DFT results

In experiments on Al0.5In0.5N (alloy, wurtzite, P63mc), the optical gap is 2.56 eV (film, sputtered on sapphire, degenerate n-type 10^20-10^21 cm-3, Burstein-Moss shifted). At the GW (G₀W₀@PBE) level, ordered Al₀.₅In₀.₅N in No. 8 shows a computed band gap of 1.92 eV.

According to DFT (LDA), ordered TlAl₀.₅Ga₀.₅SeTe in No. 160 (superlattice with 1/1 periodicity) has a volume of 29.2 Å³/atom.

At the r2SCAN+rVV10 level, ordered Sn₀.₅Ge₀.₅Se₀.₅S₀.₅ in No. 6 shows a mean distance from S to its 3 nearest neighbours of 2.543 Å.

According to HSEsol, a 2D form of S₂Zr (double layer, interlayer rotation 180°, S–S eclipsed across the interface) has a computed band gap of 1.68 eV.

According to HSE06@PBE, a 2D form of MoSe₂ (remark: doubtful: the step to a band edge, which was taken from another method's bands, may not hold here) has an electron affinity of 3.35 eV.

At the DFT-PBEsol level, As₂LaRh₂Y in No. 25 (superlattice with 2/2 periodicity) shows a density of states within about 0.4 eV of the Fermi level of 0.568 states/eV per atom.

According to HSE03, a 2D form of Se₂SnZn has a computed smallest direct gap of 1.888 eV.

According to DFT-PBEsol, Co2Pt3Ni3 in Pmmm has a net magnetic moment of 0.86 μB/atom.

At the DFT-PBEsol level, AlAsGaN in No. 156 shows a lattice constant a of 3.565 Å, a lattice constant c of 5.990 Å, a density of 4.675 g/cm³, a mean distance to the nearest neighbour of 2.060 Å and a mean distance from Ga to its 3 nearest neighbours of 2.125 Å.

According to DFT-PBEsol, HfO₃Pb in No. 99 has a lattice constant a of 4.097 Å, a lattice constant c of 4.172 Å, a density of 10.28 g/cm³, a mean distance to the nearest neighbour of 2.134 Å and a mean distance from Hf to its 6 nearest neighbours of 2.071 Å.

In the lab, Fe0.25Co0.25Ni0.25Pd0.25 (alloy, Fm-3m) shows a saturation moment per atom of 1.458 μB (50 K, isothermal magnetization curve). At the DFT-PBEsol level, CoFeNiPd in No. 47 shows a net magnetic moment of 1.41 μB/atom.

Experimentally, NW (P-6m2) has a volume of 10.23 Å³/atom (diffraction). At the optB88-vdW level, NW in No. 194 shows a volume of 10.3 Å³/atom.

At the DFT-PBEsol level, CuKMnS₂ in No. 119 shows a lattice constant a of 3.886 Å, a lattice constant c of 13.12 Å, a density of 3.716 g/cm³, a mean distance to the nearest neighbour of 2.579 Å and a mean distance from Mn to its 4 nearest neighbours of 2.391 Å.

Experiment gives CoTe2 (Pnnm) a formation enthalpy of -19.5 kcal/mol (measured at 603-723 K, corrected to 298 K with estimated heat capacity change, emf cell). According to DFT-PBEsol, CoTe2 in P-3m1 has a formation energy of -0.25 eV/atom.

At the DFT (LDA) level, PdPtAu2 in P-6m2 (4 + 4 superlattice) shows a formation energy of 0.01 eV/atom.

At the DFT-PBEsol level, AlCu₂O₄Sc in No. 164 (superlattice with 1/1 periodicity) shows a volume of 11.2 Å³/atom.

At the PW91+SOC level, BrCl₂CsSn perovskite in No. 123 (remark: doubtful: it includes the strain energy of another functional's geometry) shows a formation energy of -1.43 eV/atom.

At the DFT (r2SCAN) level, AsGePZn in No. 81 (superlattice with 2/2 periodicity) shows a volume of 21.2 Å³/atom.

According to PBE+D3(BJ), a 2D form of BiSbSeTe₂ (parallel bilayer, Te-on-Te stacking) has a lattice constant a of 4.212 Å, a mean distance to the nearest neighbour of 3.009 Å, a height between the outermost atoms of 18.12 Å and a spacing of the two layers' centres of 10.93 Å.

At the DFT (LDA) level, O₄SnTi in No. 113 (superlattice with 2/2 periodicity) shows a volume of 10.9 Å³/atom.

According to DFT (r2SCAN), Al₄CuNiRhRu in No. 6 (superlattice with 2/2 periodicity) has a mean distance from Ru to its 8 nearest neighbours of 2.542 Å and a mean distance from Cu to its 8 nearest neighbours of 2.575 Å.

At the rev-vdW-DF2 level, a 2D form of Se₂W (two monolayers in the same orientation, selenium above tungsten) shows a lattice constant a of 3.302 Å, a mean distance to the nearest neighbour of 2.545 Å, a height between the outermost atoms of 9.932 Å and a spacing of the two layers' centres of 6.560 Å.

According to DFT (r2SCAN), CeCuSn in No. 194 (remark: doubtful: it includes the strain energy of another functional's geometry) has a formation energy of -0.53 eV/atom.

According to HSE06@PBE, a 2D form of GaS has an ionization energy of 6.85 eV.